{"compound": "PbRuO3 (lead ruthenium oxide)", "space_group": "#221", "system": "at p = 5 GPa", "method": "HSE06", "magnetization M [μ_B/atom]": 0.40}
{"compound": "W3MoO12 (tungsten molybdenum oxide)", "space_group": "#107", "system": "uniaxial strain ε = +1.6% along [001]", "method": "r2SCAN", "remark": "doubtful", "hole effective mass mh* harmonically averaged over directions [mₑ]": 1.597}
{"compound": "Nb2CN", "space_group": "#47", "system": "uniaxial strain ε = +0.75% along [010]", "method": "PBE", "length of lattice vector a [Å]": 3.130, "b-axis length [Å]": 6.359, "c [Å]": 8.918, "crystallographic density Dx [g cm⁻³]": 7.927, "⟨dNN⟩ [Å]": 2.207, "distance from carbon to the closest atom in its first coordination shell [Å]": 2.182}
{"compound": "titanium orthosilicate (TiSiO4)", "space_group": "#9", "method": "PBEsol", "highest Γ-point phonon frequency of the simulation cell [cm⁻¹]": 1128}
{"compound": "zinc silicon nitride (ZnSiN2)", "space_group": "#166", "method": "HSE06@PBE", "calculated smallest valence-to-conduction band gap at the same k-point [eV]": 4.245}
{"compound": "bismuth antimonide (BiSb)", "space_group": "#160", "method": "PBE", "remark": "without LO-TO splitting", "highest Γ-point phonon frequency [cm⁻¹]": 127}
{"compound": "SnGe2SiO8", "space_group": "#65", "system": "-1.5% strain along [100], no Poisson relaxation", "method": "SCAN", "calculated band gap Eg [eV]": 2.58}
{"compound": "potassium tetrafluoroaluminate (KAlF4)", "space_group": "#119", "method": "HSE06+D3(BJ)-ATM", "calculated smallest valence-to-conduction band gap at the same k-point [eV]": 8.610}
{"compound": "YNiGe3 (yttrium nickel germanide)", "space_group": "#65", "method": "PBE", "highest spin moment of any atom [Bohr magnetons]": 0.000}
{"compound": "GaAl2N3", "space_group": "Pm", "system": "-0.5% uniaxial strain along [010]", "method": "HSE06@PBE", "calculated smallest valence-to-conduction band gap at the same k-point [eV]": 4.314, "experiment": "GaAl2N3 (alloy, P63mc): band gap = 4.87 eV (film, optical transmittance and reflectance)"}
{"compound": "MgZn5O6 (magnesium zinc oxide)", "space_group": "#156", "system": "-1% isotropic strain within the (0001) plane", "method": "PBE+D3", "remark": "doubtful: the differences between the cells may be largely numerical noise or rounding", "electron band mass [mₑ]": 0.20}
{"compound": "Cd3Hg3Be5ZnS12", "space_group": "P31m", "system": "-1.5% biaxial strain in the (0001) plane", "method": "r2SCAN", "length of lattice vector a [Å]": 6.458, "c [Å]": 13.09, "crystallographic density Dx [g cm⁻³]": 5.039, "⟨dNN⟩ [Å]": 2.263, "distance from mercury to the closest atom in its first coordination shell [Å]": 2.471, "longest Hg bond length in the first coordination shell [Å]": 2.543}